Calculations on 6H-Ba4Ta2O9 (P6_3/m, hexagonal) with r2SCANh (remark: without LO-TO splitting) yield a maximum zone-center phonon frequency (no LO-TO splitting) of 816 cm^-1. Calculations on Zn3Ta2O8 (C2/c) with r2SCAN0 (remark: without LO-TO splitting) yield a maximum zone-center phonon frequency (no LO-TO splitting) of 858 cm^-1. Calculations on MnGa2Se4 (I-4, tetragonal) with DFT-r2SCAN (remark: without LO-TO splitting) yield a maximum zone-center phonon frequency (no LO-TO splitting) of 247 cm^-1. Experimentally, it has a highest zone-centre phonon of 255.3 cm⁻¹ (single crystal, 295 K, polarised Raman). With DFT-r2SCAN, we obtain for Ti2V2O7 (P-1) (remark: without LO-TO splitting) a maximum zone-center phonon frequency (no LO-TO splitting) of 741 cm^-1. With r2SCANh, we obtain for BaZnO2 (P3_121, trigonal) (remark: without LO-TO splitting) a maximum zone-center phonon frequency (no LO-TO splitting) of 640 cm^-1. Calculations on LiLaSe2 (R-3m, rhombohedral) with DFT-HSE06 (remark: without LO-TO splitting) yield a maximum zone-center phonon frequency (no LO-TO splitting) of 240 cm^-1. Calculations on hematite (Fe2O3) with r2SCAN+U (remark: without LO-TO splitting) yield a maximum zone-center phonon frequency (no LO-TO splitting) of 661 cm^-1. Measurements on Fe2O3 (R-3c) find a highest zone-centre phonon of 610 cm⁻¹ (corundum-type alpha, powder, Raman spectroscopy). Calculations on Ca2Hf7O16 (R-3, rhombohedral) with DFT-r2SCAN (remark: without LO-TO splitting) yield a maximum zone-center phonon frequency (no LO-TO splitting) of 799 cm^-1. Calculations on ordered Mg0.25Zn0.75O (Cm, monoclinic) with DFT-r2SCAN (remark: without LO-TO splitting) yield a maximum zone-center phonon frequency (no LO-TO splitting) of 554 cm^-1. With PBE0, we obtain for B2 SrO (remark: without LO-TO splitting) a maximum zone-center phonon frequency (no LO-TO splitting) of 121 cm^-1. Experiment gives SrO (Fm-3m) a highest zone-centre phonon of 227 cm⁻¹ (infrared dielectric response). With DFT-r2SCAN, we obtain for MgSiO3 (P-1, triclinic) (remark: without LO-TO splitting) a maximum zone-center phonon frequency (no LO-TO splitting) of 1129 cm^-1. Measurements on MgSiO3 (R-3) find a highest zone-centre phonon of 802 cm⁻¹ (powder, 293 K, Raman spectroscopy). With r2SCANh, we obtain for NaErTi2O6 (Pmn2_1, orthorhombic) (remark: without LO-TO splitting) a maximum zone-center phonon frequency (no LO-TO splitting) of 823 cm^-1. Calculations on Li2Nb4O11 (R-3c) with r2SCANh (remark: without LO-TO splitting) yield a maximum zone-center phonon frequency (no LO-TO splitting) of 883 cm^-1. With DFT-r2SCAN, we obtain for ordered Hf0.75Zr0.25O2 (P1, triclinic) (remark: without LO-TO splitting) a maximum zone-center phonon frequency (no LO-TO splitting) of 765 cm^-1. Calculations on KSmPdO3 (C2/m, monoclinic) with DFT-HSE06 (remark: without LO-TO splitting) yield a maximum zone-center phonon frequency (no LO-TO splitting) of 680 cm^-1. With PBE0, we obtain for SrHfGeO5 (C2/c, monoclinic) (remark: without LO-TO splitting) a maximum zone-center phonon frequency (no LO-TO splitting) of 875 cm^-1. Calculations on ilmenite-type LiAsO3 with DFT-HSE06 (remark: without LO-TO splitting) yield a maximum zone-center phonon frequency (no LO-TO splitting) of 762 cm^-1. With r2SCANh, we obtain for CuNbO3 (C2/m) (remark: without LO-TO splitting) a maximum zone-center phonon frequency (no LO-TO splitting) of 908 cm^-1. With r2SCAN+U, we obtain for GaV3O9 (C2/m) (remark: without LO-TO splitting) a maximum zone-center phonon frequency (no LO-TO splitting) of 1070 cm^-1. With DFT-r2SCAN, we obtain for Cd2MnSnO6 (R3, rhombohedral) (remark: without LO-TO splitting) a maximum zone-center phonon frequency (no LO-TO splitting) of 641 cm^-1. With r2SCAN+U, we obtain for pyrochlore Lu2V2O7 (Fd-3m) (remark: without LO-TO splitting) a maximum zone-center phonon frequency (no LO-TO splitting) of 766 cm^-1. With r2SCANh, we obtain for Rb2PbO3 (Cmc2_1, orthorhombic) (remark: without LO-TO splitting) a maximum zone-center phonon frequency (no LO-TO splitting) of 612 cm^-1. Calculations on CdGe2O5 (P-1, triclinic) with DFT-r2SCAN (remark: without LO-TO splitting) yield a maximum zone-center phonon frequency (no LO-TO splitting) of 860 cm^-1. With r2SCANh, we obtain for SrGa4O7 (C2/c, monoclinic) (remark: without LO-TO splitting) a maximum zone-center phonon frequency (no LO-TO splitting) of 844 cm^-1. Calculations on wolframite-type MgWO4 (P2/c, monoclinic) with r2SCAN+U (remark: without LO-TO splitting) yield a maximum zone-center phonon frequency (no LO-TO splitting) of 920 cm^-1. When MgWO4 (P2/c) is measured, the highest zone-centre phonon is 916.8 cm⁻¹ (wolframite, 298 K, highest Raman-active mode, Ag; infrared modes not listed, Raman spectroscopy). With DFT-r2SCAN, we obtain for Li3V4O12 (P1, triclinic) (remark: without LO-TO splitting) a maximum zone-center phonon frequency (no LO-TO splitting) of 985 cm^-1. Calculations on La2SeS2 (P-3m1, trigonal) with DFT-r2SCAN (remark: without LO-TO splitting) yield a maximum zone-center phonon frequency (no LO-TO splitting) of 259 cm^-1. Calculations on Zr3GeO8 (I-42m, tetragonal) with DFT-r2SCAN (remark: without LO-TO splitting) yield a maximum zone-center phonon frequency (no LO-TO splitting) of 763 cm^-1. With r2SCAN+rVV10, we obtain for BaAg2SiS4 (I222, orthorhombic) (remark: without LO-TO splitting) a maximum zone-center phonon frequency (no LO-TO splitting) of 516 cm^-1. Calculations on hexagonal InGaO3 (P63/mmc) with B3LYP (remark: without LO-TO splitting) yield a maximum zone-center phonon frequency (no LO-TO splitting) of 657 cm^-1. With DFT-r2SCAN, we obtain for Sr2Ta2O7 (C2/m) (remark: without LO-TO splitting) a maximum zone-center phonon frequency (no LO-TO splitting) of 889 cm^-1. Calculations on Ba(O2)2 (P-1, triclinic) with PBE0 (remark: without LO-TO splitting) yield a maximum zone-center phonon frequency (no LO-TO splitting) of 1283 cm^-1.